We ran r2SCANh on HgZn3Si4As8 [P-4] and found that its static permittivity is 13.0. When MoC [No. 109] is calculated with r2SCAN meta-GGA, the energy of formation is -0.14 eV/atom. Experiment gives MoC (phase not stated) a formation enthalpy of -28.5 kJ/mol (298.15 K). When MgAl2TiN4 [Pmn21] is calculated with r2SCAN meta-GGA, the largest coupling of a longitudinal thickness vibration is 9.9 %, the largest longitudinal piezoelectric strain coefficient is 11.1 pC/N, the largest longitudinal piezoelectric stress coefficient is 1.67 C/m², the largest transverse coefficient e31,f of a clamped film is 1.43 C/m², the largest longitudinal piezoelectric voltage coefficient is 87.2 mV m/N and the largest harvesting figure e31,f²/ε is 17.5 GPa. We ran r2SCAN+U on Li3Ag4Fe2Cr3O16 [Cm] and found that its calculated band gap is 0.39 eV. We ran DFT (PBEsol) on Sc4TaNb3O16 [Pmm2] (remark: without LO-TO splitting) and found that its top optical phonon is 817 cm-1. When SnFeSb [No. 127] is calculated with r2SCAN meta-GGA, the bulk modulus is 70 GPa. When AuCuDy2Sr2Te3Se3 [No. 11] is calculated with r2SCAN+rVV10, the energy of formation is -1.58 eV/atom. When the (101) surface plane of TiCaN2 [No. 122] is calculated with r2SCAN meta-GGA (remark: may be polar), the surface energy is 1.87 J/m2. We ran r2SCAN+rVV10 on Os2AgB3 [P-3m1] and found that its calculated band gap is 0.00 eV. We ran r2SCAN, from the Fermi surface on Au4Pt [No. 87] and found that its mean plasma frequency is 7.22 eV. When Ga3AlO6 [Cm] is calculated with HSE06 hybrid DFT, the calculated band gap is 4.57 eV. Experimentally, Al0.5Ga1.5O3 (alloy, monoclinic beta, C2/m) has a band gap of 5.15 eV (film, XPS energy loss onset). When Nd2CaB15H2 [No. 139] is calculated with r2SCAN, from the optical spectrum, the plasma energy of the free electrons is 4.02 eV. When K2LiVO4 [P21/c] is calculated with DFT (PBEsol), the net moment is 0.00 μB/atom. We ran HSEsol on CrZnSe2 [No. 115] and found that its calculated band gap is 0.00 eV. When Pb12Bi2Se15 [Cmcm] is calculated with r2SCAN+rVV10, the net moment is 0.00 μB/atom. We ran strained cells' stresses (r2SCAN+rVV10) on ordered Ga0.5Al0.5Te [No. 160] (temperature: 600, bands: hse06, carriers: holes, doping: 19) and found that its longitudinal modulus, as AMSET was given it is 48 GPa.